hexagonal ZnTe (P63mc), at 4.5 gigapascals by PBEsol → lattice parameter a 4.170 Å, c 6.884 Å, ρ 6.181 g cm⁻³, nearest-neighbor distance averaged over all atoms 2.562 Å, shortest Zn nearest-neighbour distance 2.562 Å, d_max from Zn to its first coordination shell 2.565 Å; vs experiment: ZnTe (F-43m) at ambient pressure: density 5.72 g/cm³; ZnTe (P63mc) at ambient pressure: a = 4.27, c = 6.99 Å (diffraction)
MgHgS2 (P-4m2), +1% biaxial strain in the (001) plane by PBEsol → lattice parameter a 4.153 Å, c 5.561 Å, ρ 5.004 g cm⁻³, nearest-neighbor distance averaged over all atoms 2.476 Å, shortest S nearest-neighbour distance 2.452 Å, d_max from S to its first coordination shell 2.548 Å
ordered Ge0.5Si0.5C (R3m) by PBEsol → lattice parameter a 3.147 Å, c 16.15 Å, ρ 4.486 g cm⁻³, nearest-neighbor distance averaged over all atoms 1.764 Å, shortest Si nearest-neighbour distance 1.928 Å, d_max from Si to its first coordination shell 1.928 Å
α-NiS (P63/mmc), uniaxial [1-100] strain of -2.4% by PBEsol → lattice parameter a 3.359 Å, c 5.095 Å, ρ 5.937 g cm⁻³, nearest-neighbor distance averaged over all atoms 2.308 Å, shortest Ni nearest-neighbour distance 2.308 Å, d_max from Ni to its first coordination shell 2.548 Å; vs experiment: unstrained NiS (NiAs type, P63/mmc): density 5.5 g/cm³; unstrained NiS (β, B8, P63/mmc): a = 3.42, c = 5.3 Å
InAlPAs (Pmm2), -1.5% biaxial strain in the (001) plane by PBEsol → lattice parameter a 4.004 Å, lattice constant b 4.030 Å, c 5.862 Å, ρ 4.348 g cm⁻³, nearest-neighbor distance averaged over all atoms 2.438 Å, shortest Al nearest-neighbour distance 2.386 Å
SrZnSbF (P4/nmm) by PBEsol → lattice parameter a 4.259 Å, c 9.323 Å, ρ 5.768 g cm⁻³, nearest-neighbor distance averaged over all atoms 2.603 Å
Ru2GeSi (P4/mmm) by PBEsol → lattice parameter a 2.952 Å, c 5.929 Å, ρ 9.734 g cm⁻³, nearest-neighbor distance averaged over all atoms 2.546 Å
breithauptite (NiSb), at 15 gigapascals by PBEsol → lattice parameter a 3.799 Å, c 4.911 Å, ρ 9.765 g cm⁻³, nearest-neighbor distance averaged over all atoms 2.484 Å, shortest Sb nearest-neighbour distance 2.513 Å, d_max from Sb to its first coordination shell 2.513 Å; vs experiment: NiSb (NiAs type, P63/mmc) at ambient pressure: a = 3.942, c = 5.155 Å; NiSb (hexagonal, P63/mmc) at ambient pressure: density 8.23 g/cm³